Compound  Space group  Case  Method  Remark  Result  observed
Hg2Mg2TeSe3  R3m, #160  -  DFT (PBEsol)  without LO-TO splitting  maximum zone-center phonon frequency (no LO-TO splitting) 302 cm⁻¹  -
Ca5OTe4  I4/mmm  -  PBE+D3  -  cell volume per atom 29 Å³ per atom  -
Pb2SSe  P4/nmm, #129  -2.4% [001] uniaxial strain, lateral dimensions fixed  DFT (PBEsol)  doubtful  strain energy 7.945 meV/atom  -
NbW3Se8  Pmm2  -  PBE+D3(BJ)  -  E_f -0.6 eV atom⁻¹  -
TiMnO2Br2  Pmm2, #25  biaxially strained by +1% in the (001) plane  rev-vdW-DF2  -  lattice constant a 3.477 Å; b-axis lattice constant 3.824 Å; cell length c 8.508 Å; crystallographic density Dx 4.324 g cm⁻³; mean nearest-neighbour distance 2.186 Å; shortest O–neighbor distance in the first coordination shell 1.936 Å  -
YNa5Se2S2  P2_1, #4  -  HSE06@PBE  -  calculated band gap 3.5 eV  -
β-TaNO  P2_1/c, #14  biaxially strained by -4.5% in the (001) plane  DFT (PBE)  -  mh* (harmonic average over directions) 1.374 m₀; strain energy 79.40 meV/atom; mean biaxial stress (tension positive) -26.84 GPa  -
La4P2Se3  P-6m2, #187  -  DFT (PBE)  -  cell volume per atom 32 Å³ per atom  -
Sn8AuPd  C222, #21  biaxially strained by +2% in the (001) plane  DFT (PBE)  doubtful: the k-mesh, or the interpolation on it, may be too coarse  N(E) within ~0.2 eV of EF 0.488 states/eV per atom  -
Zn2SeTe  R3m, #160  -  PBE+D4  -  cell volume per atom 25 Å³ per atom  -
rocksalt InN  Fm-3m, #225  -  DFT (PBEsol)  -  N(E) within ~0.2 eV of EF 0.021 states/eV per atom; GH 104.9 GPa; Young's modulus E in the Hill approximation 263.2 GPa; elastic tensor component C11 287.9 GPa; elastic tensor component C12 124.9 GPa; elastic tensor component C44 124.1 GPa  -
WSnO5  Pmn2_1, #31  biaxially strained by -3% in the (001) plane  DFT (PBE)  -  calculated band gap 0.6 eV  -
WO3  Cmcm, #63  -  PBE+D3(BJ)  -  calculated band gap 0.7 eV  WO3 (phase not stated): band gap = 2.8 eV (orthorhombic)
NbS2  -  freestanding sheet, in the VS2 lattice  revPBE  -  N(E) within ~0.2 eV of EF 0.804 states/eV per atom  -
Ni2Al3  R-3m, #166  biaxially strained by +3% in the (11-20) plane  DFT (PBEsol)  -  N(E) within ~0.2 eV of EF 0.649 states/eV per atom; strain energy 14.12 meV/atom; mean biaxial stress (tension positive) 5.214 GPa  -
Ge2CO6  C222, #21  -  MACE-MPA-0 (machine-learned potential)  -  cell volume per atom 13 Å³ per atom  -
MoNb  Cmmm, #65  -  DFT (r2SCAN)  without LO-TO splitting  maximum zone-center phonon frequency (no LO-TO splitting) 246 cm⁻¹  -
ZrHfN2F2  P-4m2, #115  +1% [110] uniaxial strain  DFT (PBEsol)  -  lattice constant a 3.640 Å; cell length c 5.119 Å; crystallographic density Dx 8.219 g cm⁻³; mean nearest-neighbour distance 2.217 Å; shortest N–neighbor distance in the first coordination shell 2.224 Å; first-shell N bond distance (max.) 2.226 Å  -
MoWS2Se2  P-6m2, #187  biaxially strained by -1.5% in the (0001) plane  HSE06@PBE  -  calculated lowest direct bandgap 1.488 eV  MoWS2Se2 (alloy, P63/mmc): optical gap = 1.74 eV (nanostructure, UV-Vis absorbance)
In4NPAs2  P-42m, #111  at a pressure of 0.5 GPa  optB88-vdW  doubtful  N(E) within ~0.2 eV of EF 0.071 states/eV per atom  -
Mg2InGaO5  P63/mmc  -  SevenNet-l3i5 (machine-learned potential)  -  elastic tensor component C44 49.96 GPa; νH 0.331; longitudinal sound velocity vl (polycrystalline) 6.505 km s⁻¹; isotropic aggregate VS 3.267 km s⁻¹; Debye temperature from elastic constants 474.4 K  -
TiHfSr2O6  Amm2, #38  -4.5% [010] uniaxial strain, lateral dimensions fixed  DFT (PBEsol)  -  mean nearest-neighbour distance 2.066 Å; shortest Sr–neighbor distance in the first coordination shell 2.672 Å; first-shell Sr bond distance (max.) 3.043 Å  -
Al2Ga2InP5  R3m, #160  -  PET-OMat-S (machine-learned potential)  -  elastic tensor component C44 38.87 GPa; νH 0.254; empirical-model Hv 6.584 GPa; longitudinal sound velocity vl (polycrystalline) 6.142 km s⁻¹; isotropic aggregate VS 3.526 km s⁻¹; Debye temperature from elastic constants 416.6 K  -
Al4Se3S  P3m1, #156  -  PBE+D3(BJ)  -  E_f -0.7 eV atom⁻¹  -